HSE predicts that MnPdRuO6 (C2/c) has a size of the largest magnetic moment inside any manganese atomic sphere of 3.34 μ_B, a size of the largest magnetic moment inside any ruthenium atomic sphere of 1.50 μ_B and a size of the largest magnetic moment inside any oxygen atomic sphere of 0.17 μ_B.

HSE gives Li3BaCrN3 (R-3) a size of the largest magnetic moment inside any chromium atomic sphere of 0.68 μ_B.

HSE predicts that Ba2 Mn1 O6 Pd1 (R-3m) has a size of the largest magnetic moment inside any manganese atomic sphere of 2.64 μ_B.

HSE gives CuF2 (copper difluoride) (Cmmm) a size of the largest magnetic moment inside any copper atomic sphere of 0.80 μ_B. Experimentally, CuF2 (P21/c) has an ordered moment of 0.75 μB (for Cu, at 1.9 K, by neutron diffraction, on a powder).